According to DFT-PBEsol, K4BeP2 [R-3m, no. 166] (remark: doubtful) has a ⟨ε∞⟩ of 4.417 and a direction-averaged n(0) of 2.102.

At the DFT-PBEsol level, CdZn3S2Se2 [R3m, no. 160] (biaxial ε∥ = +1.2%, (11-20) plane) (remark: doubtful) shows a ⟨ε∞⟩ of 6.916 and a direction-averaged n(0) of 2.630.

At the DFT-PBEsol level, cubic aluminum monophosphide shows a ⟨ε∞⟩ of 8.320, a direction-averaged n(0) of 2.884 and a signed birefringence (nε − nω) of 0.000. In the lab, it shows an electronic permittivity of 7.54 and a refractive index of 3 (zincblende, at 500 nm).

At the DFT-PBEsol level, SrHfO3 (strontium hafnium oxide) [R3m, no. 160] shows a ⟨ε∞⟩ of 4.422, a direction-averaged n(0) of 2.103 and a signed birefringence (nε − nω) of -0.001.

At the DFT-PBEsol level, rutile titanium(IV) oxide (biaxial ε∥ = +1%, (001) plane) shows a ⟨ε∞⟩ of 7.901 and a direction-averaged n(0) of 2.811. When unstrained TiO2 (rutile, P42/mnm) is measured, the electronic permittivity is 7.37 (weighted mean over directions) and the refractive index is 2.6 (single crystal, at 1000 nm).

According to DFT-PBEsol, ZrSiO4 (zirconium(IV) silicate) [I4_1/amd, no. 141] (-3% uniaxial strain parallel to [110]) has a ⟨ε∞⟩ of 4.230 and a direction-averaged n(0) of 2.057. In the lab, unstrained ZrSiO4 (zircon, I41/amd) shows an electronic permittivity of 3.84 (at optical frequencies, approximate) and a refractive index of 1.94 (at 589 nm, mean over optical directions).

At the DFT-PBE level, SbRb3 [Fm-3m, no. 225] (using the SbK3 cell parameters) (remark: doubtful) shows a ⟨ε∞⟩ of 6.902 and a direction-averaged n(0) of 2.627.

At the DFT-PBE level, GaAl3P2Sb2 [P-4m2, no. 115] (remark: doubtful) shows a ⟨ε∞⟩ of 11.79 and a direction-averaged n(0) of 3.434.

According to DFT-PBE, K4HgP2 [R-3m, no. 166] (remark: doubtful) has a ⟨ε∞⟩ of 4.907 and a direction-averaged n(0) of 2.215.

At the DFT-PBEsol level, Mg2CdZnTe4 [Pm, no. 6] (remark: doubtful) shows a ⟨ε∞⟩ of 7.321.

At the BLYP level, AlSb (aluminium antimonide) (remark: doubtful) shows a ⟨ε∞⟩ of 12.70. In the lab, AlSb (F-43m) shows an electronic permittivity of 10.24.

According to DFT (r2SCAN), TlScS2 [P6_3/mmc, no. 194] (biaxial ε∥ = +1%, (0001) plane) has a ⟨ε∞⟩ of 8.093 and a direction-averaged n(0) of 2.845.

At the DFT-PBEsol level, Rb4Br3Cl [Im-3m, no. 229] (using the Cs4Br3Cl cell parameters) shows a ⟨ε∞⟩ of 2.749, a direction-averaged n(0) of 1.658 and a signed birefringence (nε − nω) of 0.000.

According to DFT-PBEsol, GaB2N2P [P3m1, no. 156] (remark: doubtful) has a ⟨ε∞⟩ of 7.195 and a direction-averaged n(0) of 2.682.

According to DFT-PBE, BeCdSi2P4 [I-4, no. 82] (at p = 12 GPa) (remark: doubtful) has a ⟨ε∞⟩ of 10.66 and a direction-averaged n(0) of 3.265.

At the DFT (LDA) level, PbTiO3 (lead(II) titanate) [I4/mcm, no. 140] shows a ⟨ε∞⟩ of 8.671 and a direction-averaged n(0) of 2.945. Experiment gives PbTiO3 (P4mm) an electronic permittivity of 6.25 and a refractive index of 2.668 (ceramic, at 633 nm).

According to DFT-PBE, α-beryllium monoxide (+3% uniaxial strain parallel to [0001]) has a ⟨ε∞⟩ of 3.107. In the lab, unstrained BeO (P63mc) shows an electronic permittivity of 2.95 (square of refractive index).

According to DFT-PBEsol, Li2HSeCl [Imma] has a ⟨ε∞⟩ of 3.020 and a direction-averaged n(0) of 1.738.

According to DFT-PBEsol, Mg3Ag2Te4 [P-43m, no. 215] (remark: doubtful) has a ⟨ε∞⟩ of 8.505 and a direction-averaged n(0) of 2.916.

At the DFT-PBEsol level, tetragonal hafnium(IV) oxide (biaxial ε∥ = +1.5%, (001) plane) shows a ⟨ε∞⟩ of 5.149, a direction-averaged n(0) of 2.269 and a signed birefringence (nε − nω) of -0.140. Measurements on unstrained HfO2 (phase not stated) find an electronic permittivity of 4 (refractive index squared) and a refractive index of 1.95 (infrared).

At the DFT-PBEsol level, GaN (gallium mononitride) shows a ⟨ε∞⟩ of 6.066 and a direction-averaged n(0) of 2.463. When it is measured, the electronic permittivity is 5.5 and the refractive index is 2.32 (at 1550 nm).

According to DFT-PBE, CdHgZn2S4 [P3m1] (remark: doubtful) has a ⟨ε∞⟩ of 7.299 and a direction-averaged n(0) of 2.702.

According to PBE+D3(BJ), rutile MgF2 [P42/mnm] has a ⟨ε∞⟩ of 2.010, a direction-averaged n(0) of 1.418 and a signed birefringence (nε − nω) of 0.014. In experiments on it, the electronic permittivity is 1.91 (rutile), the refractive index is 1.38 (tetragonal, anisotropic) and the size of the birefringence is 0.012 (single crystal, at 589.3 nm).

According to DFT-PBEsol, Sn3SiC4 [P-43m] (+1.6% biaxial strain in the (001) plane) has a ⟨ε∞⟩ of 9.129 and a direction-averaged n(0) of 3.021.

According to DFT-PBEsol, GaAl4Sb5 [Imm2, no. 44] (biaxial ε∥ = +0.75%, (100) plane) (remark: doubtful) has a ⟨ε∞⟩ of 13.28 and a direction-averaged n(0) of 3.644.

At the DFT-PBEsol level, zinc blende ZnS [F-43m, no. 216] shows a ⟨ε∞⟩ of 6.064, a direction-averaged n(0) of 2.462 and a signed birefringence (nε − nω) of 0.000. As measured, it has an electronic permittivity of 5.07 (zincblende) and a refractive index of 2.3 (zincblende). As measured, ZnS (wurtzite, P63mc) has a size of the birefringence of 0.004 (single crystal, at 1400 nm).

According to DFT-PBE, LiBiO3 [R-3] (remark: doubtful) has a ⟨ε∞⟩ of 5.067 and a direction-averaged n(0) of 2.251.

At the PBE+D3(BJ)-ATM level, HfTiO4 (hafnium titanate) [I4_1/amd, no. 141] shows a ⟨ε∞⟩ of 4.977, a direction-averaged n(0) of 2.231 and a signed birefringence (nε − nω) of 0.190. As measured, HfTiO4 (orthorhombic, Pbcn) has a refractive index of 2.08 (film, at 550 nm, as deposited, XPS Hf:Ti 0.48:0.52).

At the DFT-PBEsol level, MgCdTe2 [R3m] (remark: doubtful) shows a ⟨ε∞⟩ of 7.029.

According to DFT-PBE, CdHg2Te3 [C2, no. 5] (+1.5% uniaxial strain parallel to [100]) (remark: doubtful) has a ⟨ε∞⟩ of 11.96 and a direction-averaged n(0) of 3.458.

According to PBE+D3(BJ), wurtzite boron nitride (-3% axial strain along [11-20] at fixed cross-section) has a ⟨ε∞⟩ of 4.588. Measurements on unstrained BN (zincblende, F-43m) find an electronic permittivity of 4.46 (300 K).

According to PBE+D3(BJ), LiSe2O2Cl [Imm2, no. 44] (remark: doubtful) has a ⟨ε∞⟩ of 4.789 and a direction-averaged n(0) of 2.188.